DFT results

Crystal  Space group  System  Functional  Result  experimental value
Lu7Y8ScO16(O2)8  #8  -  r2SCAN  bulk modulus 166 GPa  -
SrIrBe  P4/nmm  -  r2SCAN+rVV10  volume 19.5 Å³ per atom  -
BaCuSi2O6  I4/mmm  -  r2SCAN  net magnetic moment 0.00 μB per atom  -
scheelite-type barium tungsten oxide  -  -  r2SCAN  shear modulus 26 GPa; Young's modulus 69 GPa  -
Mg2InTaO6  #146  -  r2SCAN  density 6.49 g/cm³; energy above competing phases 43 meV/atom; cohesive energy 5.82 eV/atom  -
Ta5Ru6Rh  #71  (112) surface plane  r2SCAN  work function 4.29 eV  -
Dy4Ni3Ge  #25  -  r2SCAN+rVV10  shear modulus 24 GPa; Young's modulus 66 GPa  -
LiRh4Al3  I4/mmm  -  r2SCAN  density 8.04 g/cm³; energy above competing phases -9 meV/atom; cohesive energy 5.26 eV/atom; states at Fermi level 0.24 per eV per atom  -
Sc5GeS5  #12  -  r2SCAN  mean linear thermal expansion at 300 K in the full quasi-harmonic approximation by r2SCAN 11.9 10⁻⁶/K; share of the positive part of the expansion at 300 K that modes with a negative Grüneisen parameter cancel, by r2SCAN 0.00 %  -
Zr5ZnSb2  I4/mcm  -  r2SCAN  net magnetic moment 0.00 μB per atom  -
scheelite-type BaMoO4  I41/a  -  G0W0 from r2SCAN  calculated band gap by G0W0 6.61 eV  band gap = 4.43 eV (Urbach fit of absorption edge)
BaHf(BO3)2  #148  (01-12) surface plane  r2SCAN  surface energy 0.81 J/m²  -
Pr3TmO6  #148  -  PBEsol  energy to lift an f electron into the empty bands, in the Hubbard-I limit 6.1 eV  -
CaPb3Te4  #65  -  r2SCAN  net magnetic moment 0.00 μB per atom  -
SbAs3Se6  #4  -  a fit to the RPA's screening (on r2SCAN's bands)  inverse range of the screening 1.19 Å⁻¹  -
Cu3In2  #164  (11-20) surface plane  r2SCAN  adsorption energy of CO by r2SCAN -1.06 eV  -